First-principles data

We ran r2SCAN on CaY2O4 in Fd-3m and found that its cell volume per atom is 15.8 A^3/atom.
We ran HSE06 on MgCdO2 in I-42d and found that its cell volume per atom is 13.9 A^3/atom.
When CoPbF6 in R-3 is calculated with r2SCAN, the cell volume per atom is 13.9 A^3/atom.
We ran PBEsol on Ta2Nb3CN4 in P3m1 and found that its cell volume per atom is 10.8 A^3/atom.
We ran r2SCAN+rVV10 on Rb3Cd2Cl7 in I4/mmm and found that its cell volume per atom is 29.4 A^3/atom.
We ran r2SCAN+rVV10 on TaReS3Te in P3m1 and found that its cell volume per atom is 19.8 A^3/atom.
We ran mBEEF on BaHfN2 in P4/nmm and found that its cell volume per atom is 17.7 A^3/atom.
We ran PBEsol on BeAg2SiS4 in I-42m and found that its cell volume per atom is 18.6 A^3/atom.
When Sr2CrNbO6 in C2/m (+2% uniaxial strain along [010]) is calculated with HSE06 (remark: not the ground state), the cell volume per atom is 12.3 A^3/atom.
When BaSr2O3 in Immm is calculated with rigid-ion Morse (force field), the cell volume per atom is 19.3 A^3/atom.
We ran rev-vdW-DF2 on ZrIrAl in P63/mmc and found that its cell volume per atom is 17.4 A^3/atom.
We ran r2SCAN+D4 on Ga2SiS in I-42d (-1% uniaxial strain along [100]) and found that its cell volume per atom is 21.2 A^3/atom.
We ran HSEsol on In2Ga5N7 in R3m and found that its cell volume per atom is 12.2 A^3/atom.
We ran BEEF-vdW on RuNiGaAl in Pmmm and found that its cell volume per atom is 13.1 A^3/atom.
When Ca4Ir3RhAg2 in Cm is calculated with r2SCAN+SOC, the cell volume per atom is 21.3 A^3/atom.
When Ru2CoAl4 in R-3m is calculated with HSE06, the cell volume per atom is 14.0 A^3/atom.
We ran r2SCAN on AlIn2Ga2As5 in Cm and found that its cell volume per atom is 24.9 A^3/atom.
When Co3Al in I4/mmm is calculated with PBEsol, the cell volume per atom is 11.0 A^3/atom.
We ran LDA on tetragonal indium monotelluride in I4/mcm and found that its cell volume per atom is 30.1 A^3/atom. Measurements on InTe (Fm-3m) find a volume of 29.22 Å³/atom (diffraction).
We ran HSE06 on niobium monoxide (NbO) in Pm-3m (+2% biaxial strain in the (110) plane) and found that its cell volume per atom is 12.7 A^3/atom. As measured, unstrained NbO (Pm-3m) has a volume of 12.44 Å³/atom (diffraction).
We ran HSE06+D3(BJ) on ZrTaSnSe6 in P3m1 and found that its cell volume per atom is 22.8 A^3/atom.
We ran PET-OMat-S (machine-learned potential) on TaZnAg in P4/nmm and found that its cell volume per atom is 16.8 A^3/atom.
When SrCaMgPAs in Cmc21 (at 1.5 GPa) is calculated with PBEsol, the cell volume per atom is 24.4 A^3/atom.
When B2 FeV (-3% biaxial strain in the (001) plane) is calculated with r2SCAN (remark: doubtful), the cell volume per atom is 12.1 A^3/atom. Experimentally, unstrained FeV (Pm-3m) has a volume of 12.32 Å³/atom (diffraction).